Calculated properties

| compound | symmetry | case | functional | remark | result | experiment |
|---|---|---|---|---|---|---|
| MoP3TaW | #156 | neutral Ta_W defect, cell size N_atoms = 24 | GGA-PBEsol | - | mean outward shift of the defect site's first shell of neighbours 0.021 Å; largest shift of a host atom 0.022 Å | - |
| LaNaP4Zn4 | #10 | - | GGA-PBEsol | - | formation energy -0.60 eV/atom | - |
| MgIn2SnN4 | Pm | - | MACE-MPA-0 (machine-learned potential) | - | bulk modulus 123 GPa | - |
| bcc gold(1 1 0) | - | 11.5-Å-thick slab | GGA-PBEsol | - | surface energy 1.07 J/m2 | Au (Fm-3m): mean surface energy 1.37 J/m² (in ultra high vacuum or helium) |
| Rb2Sn2O3 | R-3m | - | PBE+D3(BJ) | - | theoretical band gap 1.07 eV | - |
| hcp aluminium(10-10) | - | 7.4-Å-thick slab | SevenNet-l3i5 (machine-learned potential) | - | surface energy 0.69 J/m2 | Al (Fm-3m): mean surface energy 1.14 J/m² (in ultra high vacuum or helium) |
| scandium diboride | - | thin film exposing the (11-20) face, thickness ≈ 8 Å, Zr substituted for the outermost Sc | GGA-PBEsol | - | density of states within about 0.2 eV of the Fermi level 0.460 states/eV per atom | - |
| La2O6S(0 0 1) | #15 | 8.1-Å-thick slab | DFT-LDA | - | ionization potential 5.21 eV | - |
| MoReS7SeW2 | - | 2D form | GGA-PBEsol | - | magnetic moment 0.06 μB/atom | - |
| Hf2ZrTi2N5 | C2/m | Sn substituting for Ti, 1 in 6 | r²SCAN | - | substitution energy 6.33 eV | - |
| GeSiO4 | Cmmm | (100) surface, 6.1 Å film | GGA-PBEsol | - | theoretical band gap 3.19 eV | - |
| indium(II) selenide | - | 2D form | GGA-PBE | - | theoretical band gap 1.59 eV | - |
| lithia | #166 | N_O defect, 25% N doping, +2% biaxial strain in the (111) plane | GGA-PBEsol | - | net spin moment of the cell 1 μB; largest spin moment on one atom 0.613 μB | - |
| yttrium monoaluminate(11-20) | #167 | 10.6-Å-thick slab | GGA-PBE | - | mean distance to the nearest neighbour 1.952 Å; distance between the film's outermost nuclei 9.873 Å; shortest distance between two atoms 1.833 Å | - |
| Mn2P2PtRu | #31 | - | GGA-PBEsol | - | volume 13.1 Å³/atom | - |
| HfGeO4 | I41/a | Nb substituting for Ge, 1 in 4 | AM05 | - | net spin moment of the cell 1 μB; largest spin moment on one atom 0.742 μB | - |
| Al2Cu | P-3m1 | Co substituting for Cu, 1 in 9 | PET-OMat-S (machine-learned potential) | - | substitution energy -0.35 eV | - |
| ordered Cd0.75Zn0.25O(0 1 0) | #12 | 6.6-Å-thick slab | r²SCAN | - | surface energy 1.40 J/m2 | - |
| wurtzite cadmium(II) sulfide | #186 | neutral v_S defect, cell size N_atoms = 36 | HSE06@PBE | - | theoretical widest gap near the Fermi level 2.479 eV; theoretical gap between filled and empty levels 2.479 eV | undoped CdS (P63mc): band gap 2.4 eV (bulk) |
| AgAl3 | - | thin film exposing the (100) face, ~10 Å thick ({111} of the parent cubic lattice), outermost Al replaced by Sn | WC | doubtful | density of states within about 0.2 eV of the Fermi level 0.398 states/eV per atom | - |
| Lu4S5O | C2 | (100) surface, 4.9 Å film | HSE06+D3(BJ) | - | theoretical band gap 3.22 eV | - |
| cubic indium(III) arsenide | #216 | - | MACE-MPA-0 (machine-learned potential) | - | shear modulus (Hill average) 20.47 GPa; Young's modulus (Hill average) 54.36 GPa; elastic constant C11 67.76 GPa; elastic constant C12 44.92 GPa; elastic constant C44 30.26 GPa; Poisson's ratio (Hill average) 0.328 | shear modulus 29.5 GPa (isotropic average of measured elastic constants), Young's modulus 74 GPa, C11 83.29 GPa (single crystal, 293 K), C12 45.4 GPa (293 K), C44 39.6 GPa (cubic ZnS structure), Poisson's ratio 0.28 (polycrystal) |
| AlN3Sc2(1 0 0) | #36 | 16.0-Å-thick slab | PW91 | - | electron affinity 1.84 eV | - |
| BiSbTe3 | - | neutral Te_Bi defect in a sheet, 20-atom supercell, referenced to the pure elements | DFT-LDA | doubtful: it includes the strain energy of another functional's geometry | formation energy 1.13 eV | - |
| ordered Ge0.125Si0.875 | #146 | - | DFT-LDA | - | density of states within about 0.4 eV of the Fermi level 0.134 states/eV per atom | - |
| GeTeZr(1 0 0) | #129 | 3.9-Å-thick slab | GGA-PBEsol | - | surface energy 0.95 J/m2 | - |
| RhRu2(0 0 1) | #63 | 6.4-Å-thick slab | PET-OMat-S (machine-learned potential) | - | surface energy 2.50 J/m2 | - |
| FeB-type titanium monosilicide(1 0 0) | - | 6.5-Å-thick slab | GGA-PBE | doubtful: it includes the strain energy of another functional's geometry | surface energy 2.34 J/m2 | - |
| SSb2Te2 | - | neutral v_S defect in a sheet, cell size N_atoms = 35 | GGA-PBE | - | theoretical widest gap near the Fermi level 0.419 eV; theoretical gap between filled and empty levels 0.166 eV | - |
| silicon dioxide | - | thin film exposing the (001) face, thickness ≈ 9 Å, Te substituted for the outermost O | GGA-PBE | - | electron affinity 4.10 eV | - |
| CoFe3(0 1 0) | #71 | 5.9-Å-thick slab | EAM (force field) | - | surface energy 1.61 J/m2 | - |
| Al3CoCuNi | #5 | Pt_Ni defect, 1/4 substitution | r²SCAN | - | density of states within about 0.4 eV of the Fermi level 0.397 states/eV per atom | - |